Simulation summary

Compound, Symmetry, Case, expt., Theory, Remark, Result
tetragonal Re2GaAlSi2, "P4mm, #99", -, -, r2SCAN, -, enthalpy of formation -0.43 eV/atom
rhombohedral Ba3Ni2C6, "R-3m, #166", -, -, r2SCAN+rVV10, -, magnetic moment per atom 0.00 μB per atom
rhombohedral Hf3Hg2N2, "R-3m, #166", -, -, r2SCAN, -, density ρ 14.52 g/cm^3; decomposition energy ΔE_d (compound minus competing phases) 72 meV per atom; cohesive energy per atom 5.32 eV/atom; DOS at the Fermi level 0.41 per eV per atom
beta-MnTe2O5, -, -, volume = 15.40 Å³/atom (diffraction), r2SCAN+U, -, atomic volume 15.5 Å^3/atom
triclinic In2SiO5, "P-1, #2", -, -, HSE06, -, calculated E_g^dir 4.19 eV; calculated fundamental gap including spin–orbit effects 4.11 eV
rhombohedral Pt3Pb2Te2, "R-3m, #166", -, -, r2SCAN, -, density ρ 12.44 g/cm^3; cohesive energy per atom 4.16 eV/atom; DOS at the Fermi level 0.42 per eV per atom
monoclinic Cs2Mg15H32, "C2/m, #12", -, -, HSE06, -, calculated E_g^dir 4.07 eV
tetragonal NiWO4 (nickel tungsten oxide), "I41md, #109", -, "NiWO4 (P2/c): formation enthalpy = -1128.4 kJ/mol, or -1.9492 eV/atom (298 K)", r2SCAN+U, -, enthalpy of formation -1.88 eV/atom
trigonal Ag2Y6As3Te6, "P-31m, #162", -, -, "a learned potential, on a structure that the potential relaxed and DFT didn't", -, "equilibrium volume V_0 from ML force field relaxation only (no DFT relaxation) 27.96 Å^3/atom; energy of formation ΔE_f from a machine-learned interatomic potential at the geometry optimized with that potential rather than DFT -1.310 eV/atom; machine-learned force field energy above the hull of competing phases (MLFF-optimised geometry, not optimised by DFT) 110 meV per atom"
hexagonal Ru8B3(10-10) slab, "P63/mmc, #194", -, -, r2SCAN, -, work function Φ 4.90 eV
hexagonal TiSi2N4, "P63/mmc, #194", -, -, HSE06, -, calculated E_gap 2.57 eV
trigonal Ba2CaCu2Si2, "P-3m1, #164", -, -, r2SCAN+rVV10, -, magnetic moment per atom 0.00 μB per atom
monoclinic CuCr2O6(OH)2, "P21/c, #14", -, -, r2SCAN+U+rVV10, -, enthalpy of formation -1.29 eV/atom
monoclinic Ag4Mg8ZnAl3Te16, "Pm, #6", -, -, r2SCAN, -, atomic volume 32.2 Å^3/atom
Li4NiSn4O12, C2/m, -, -, r2SCAN, -, magnetic moment per atom 0.00 μB per atom
cubic Ba3ZnO4, "I-43d, #220", -, -, r2SCAN, -, modulus of rigidity 16 GPa; E-modulus 45 GPa
cubic K3Ga3As4O12, "I-43d, #220", -, -, r2SCAN, -, magnetic moment per atom 0.00 μB per atom
ScMg2Si2, P4/mbm, (112) surface, -, r2SCAN, -, specific surface energy 1.03 J m⁻²
tetragonal Nb5Ge3, -, -, -, PBEsol, -, enthalpy of formation -0.55 eV/atom
trigonal SnGe8As, "P-3m1, #164", -, -, r2SCAN+rVV10, -, density ρ 5.41 g/cm^3; decomposition energy ΔE_d (compound minus competing phases) 23 meV per atom; cohesive energy per atom 3.90 eV/atom; DOS at the Fermi level 0.06 per eV per atom
Rb2Ti6O6N3, P-31m, -, -, r2SCAN, -, incompressibility 137 GPa
β-zirconium(IV) molybdate(22-1) slab, -, -, -, r2SCAN, perhaps lowered by a distortion, specific surface energy 0.64 J m⁻²
orthorhombic Mn3Co3Ga2, "Pmmm, #47", -, -, r2SCAN, -, average energy of a set of vacancies 1.28 eV
LiSr2TaO5, Ima2, -, -, BEEF-vdW, -, density ρ 5.83 g/cm^3; decomposition energy ΔE_d (compound minus competing phases) 94 meV per atom